{"compound": "Pb4CGe3", "space_group": "#115", "method": "HSE12", "cell volume per atom [Å3/atom]": 27.8}
{"compound": "chalcostibite CuSbS2", "system": "+3.6% axial strain in the [100] direction", "method": "r2SCAN", "E(ε) − E(0) [meV atom⁻¹]": 8.115, "uniaxial stress (+ tensile, − compressive) [GPa]": 3.388}
{"compound": "wurtzite MgSe", "space_group": "P63mc", "method": "GW (G0W0 from r²SCAN)", "computed VBM–CBM gap [eV]": 4.51, "expt.": "MgSe (zinc blende, F-43m): band gap = 4.05 eV (300 K)"}
{"compound": "MgZnO2", "space_group": "P4/mmm", "system": "-3% uniaxial strain along [110]", "method": "PBEsol", "remark": "without LO-TO splitting", "highest optical phonon frequency at Γ [cm^-1]": 492}
{"compound": "Ba3MoO6", "space_group": "#12", "system": "+1.5% (001) biaxial strain, out-of-plane dimension fixed", "method": "PBEsol", "computed minimum vertical band gap [eV]": 2.382}
{"compound": "Co3AgC", "space_group": "#221", "method": "r2SCAN", "electronic density of states near the Fermi level (within about 0.2 eV) [states/eV per atom]": 0.398, "DOS spin polarization near EF [%]": -31.70, "maximum site-projected spin moment [Bohr magnetons]": 1.698}
{"compound": "BeMg3S4", "space_group": "#215", "method": "PBEsol", "K0 [GPa]": 66}
{"compound": "V2O", "space_group": "#164", "method": "vdW-DF2", "cell volume per atom [Å3/atom]": 11.2}
{"compound": "BaMg2Cu2", "space_group": "#139", "method": "SG4", "lowest zone-centre optic mode frequency (negative when imaginary) [cm^-1]": 97.02}
{"compound": "FeAl", "space_group": "#74", "system": "pressure: 6 GPa", "method": "AM05", "electronic density of states near the Fermi level (within about 0.2 eV) [states/eV per atom]": 0.825, "Fermi-surface average of vF [10⁵ m/s]": 1.741, "maximum site-projected spin moment [Bohr magnetons]": 0.000, "expt.": "FeAl (Pm-3m) at ambient pressure: ordered moment = 0 μB (for Fe)"}
{"compound": "CsPbBr3", "space_group": "#167", "system": "(0001) in-plane biaxial strain of -1.5%", "method": "r2SCAN", "computed minimum vertical band gap [eV]": 2.259}
{"compound": "Cr3MnGa2", "space_group": "#99", "method": "PBEsol", "lowest zone-centre optic mode frequency (negative when imaginary) [cm^-1]": 135.6}
{"compound": "ordered Hg0.5Zn0.5Te", "space_group": "#122", "system": "pressure: 4.5 GPa", "method": "N12", "lowest zone-centre optic mode frequency (negative when imaginary) [cm^-1]": 21.20}
{"compound": "Al5P3As2", "space_group": "I-4m2", "method": "HSE06", "computed minimum vertical band gap [eV]": 2.332}
{"compound": "AlSc2Ga2N5", "space_group": "#166", "method": "PBEsol", "remark": "without LO-TO splitting", "highest optical phonon frequency at Γ [cm^-1]": 699}
{"compound": "LiAg3", "space_group": "#221", "system": "at the lattice parameters of PtAg3", "method": "PET-MAD-S 1.6 (machine-learned potential)", "remark": "without LO-TO splitting", "highest optical phonon frequency at Γ [cm^-1]": 293}